Computed values

compound  space group  system  measured  functional  remark  result
Ba3In4Ge2  C2/m, No. 12  neutral In-site vacancy (V_In) (next to 1 Ge and 2 In), 27-atom supercell  -  HSE  -  density of states within about 0.4 eV of the Fermi energy 0.284 states/eV per atom
Cd2SnSiO6  R3, No. 146  neutral Cd-on-Sn antisite defect (Cd_Sn), 40-site supercell, all Δμ = 0 relative to the elemental phases  -  GGA-PBEsol  -  defect formation energy 4.70 eV
Y2Ir5P2  P4/mmm, No. 123  neutral P self-interstitial (P_i), 36-atom supercell  -  r²SCAN  -  maximum host-atom displacement Δr_max 0.960 angstrom
ZrNi2Si2  Fmmm, No. 69  -  ZrNi2Si2 (I4/mmm): volume = 13.61 Å³/atom (diffraction)  HISS  -  volume 13.3 Å³/atom
CrNiP  P-62m, No. 189  neutral P-site vacancy (V_P) (3-fold site), 27-atom supercell  -  r²SCAN  -  density of states within about 0.4 eV of the Fermi energy 0.528 states/eV per atom; spin polarization P close to the Fermi level 25.53 %; net μ_spin per cell 29.5 μ_B; highest spin magnetic moment among all atomic sites 3.234 μ_B
Ta6CrRu  I4/mmm, No. 139  (100) facet, thickness t = 4.5 Å  -  HSE  doubtful: it includes the strain energy of another functional's geometry  E_surf 2.96 J/m2
gallium oxide  R3m, No. 160  Ga-site Sn (Sn_Ga) (5-fold site), sublattice concentration 1/14  -  TM  doubtful: it includes the strain energy of another functional's geometry  substitution energy 2.50 eV
ordered Pt2Ge0.2Si0.8  P-1, No. 2  -  -  r²SCAN  -  density of states within about 0.4 eV of the Fermi energy 0.229 states/eV per atom
SrMg6Sn2  P4/mmm, No. 123  neutral Sr-site vacancy (V_Sr), 36-atom supercell  -  BEEF-vdW  -  density of states within about 0.4 eV of the Fermi energy 0.356 states/eV per atom
BaPt2Ga2  P4/nmm, No. 129  -  -  HSE  doubtful: it includes the strain energy of another functional's geometry  ΔHf -0.89 eV atom⁻¹
Ca3InNSb2  Immm  Te substituting for Sb, 1 in 10  -  HISS  -  density of states within about 0.4 eV of the Fermi energy 0.086 states/eV per atom
Pt6Ag2Zn  Fmmm, No. 69  -  -  r²SCAN  -  ΔHf -0.12 eV atom⁻¹
NbMo2  I4/mmm, No. 139  (110) facet, thickness t = 11.2 Å  -  HISS  -  calculated band-gap energy 0.00 eV
PdAuAl4  P4/mmm  (101) surface, 3.4 Å film  -  r²SCAN  -  E_surf 1.04 J/m2
WMo2ReS8  Cm  -  -  optB88-vdW  -  density of states within about 0.4 eV of the Fermi energy 0.469 states/eV per atom
rhombohedral lanthanum gallate  -  La-site Na (Na_La), sublattice concentration 1/6  -  r²SCAN  -  lattice parameter along the a axis 5.523 angstrom; lattice parameter c 13.31 angstrom; mean dopant–neighbour distance over the 3 closest atoms 2.505 angstrom; volumetric strain based on volume per atom -0.600 %